Compound & Space group & System & Theory & Result & experiment \\
\hline
InBe$_8$Mg$_7$S$_{16}$ & No. 1 & gap: own, wavelength: 589, thickness: 500 & r²SCAN with independent particles and r²SCANh's gap & spread in the absorption edge across light polarizations 0.09 eV; absorption coefficient at 589 nm 2.67 per μm; photovoltaic efficiency limit for an absorber thickness of 500 nm 21.2 %; ε$_∞$ (IPA) 4.97 & - \\
PtNi & No. 164 & - & DFT (r2SCAN) & largest site-resolved magnetic moment 1.11 μB; μ_0M_s 0.00 T; magnitude of the spin polarisation of the Fermi-level density of states 0.00 %; energy of the lowest non-ferromagnetic order relative to the ferromagnetic state -7.6 meV per magnetic atom & Ni0.5Pt0.5 (alloy, Fm-3m): ordered moment = 0.28 μB (for Ni, magnetic diffuse neutron scattering), saturation moment per atom = 0.22 μB (average moment per atom) \\